Simulation summary

Ag7PbP3S12 (P21/c, No. 14), on the r2SCAN structure
functional: HSE06
theoretical band gap: 2.7 eV
experiment: Ag7PbP3S12 (monoclinic): band gap = 2.09 eV

BaV2O5(SeO3) (Pnma)
functional: SCAN
theoretical band gap: 2.1 eV
experiment: band gap = 2.13 eV (powder, UV-vis diffuse reflectance)

CdI2-type MnI2, on the r2SCAN+U+rVV10 structure
functional: HSE06
theoretical band gap: 3.3 eV
experiment: MnI2 (P-3m1): band gap = 4.4 eV (film, 1 layer, scanning tunnelling microscopy and spectroscopy)

pyrite-type NiS2
functional: r2SCAN0
theoretical band gap: 3.9 eV
experiment: band gap = 0.3 eV (vaesite, 300 K, approximate value)

inverse spinel Fe3O4
functional: B3LYP
theoretical band gap: 0.9 eV

half-Heusler LiZnP, on the r2SCAN structure
functional: r2SCAN0
theoretical band gap: 2.7 eV
experiment: band gap = 2.04 eV (direct)

ZrGeTe4 (Cmc21, No. 36), on the r2SCAN+rVV10 structure
functional: PBE0
theoretical band gap: 1.3 eV
experiment: band gap = 0.5 eV (photoresponse onset)

monoclinic KLuW2O8
functional: rev-vdW-DF2
theoretical band gap: 3.5 eV

RhSb3 (Im-3, No. 204)
functional: HSE06
theoretical band gap: 0.2 eV

AuTeI (P21/c, No. 14), on the r2SCAN+rVV10 structure
functional: G₀W₀@r2SCAN, plus r2SCAN's shift by spin-orbit coupling
theoretical band gap: 1.4 eV
experiment: optical gap = 0.9 eV (approximate value, spectral reflectance)

SrBi2O6 (P-31m, No. 162)
functional: PBE0
theoretical band gap: 3.6 eV
experiment: optical gap = 2.0 eV (diffuse reflectance)

alpha-GaAsO4
functional: r2SCAN
theoretical band gap: 4.1 eV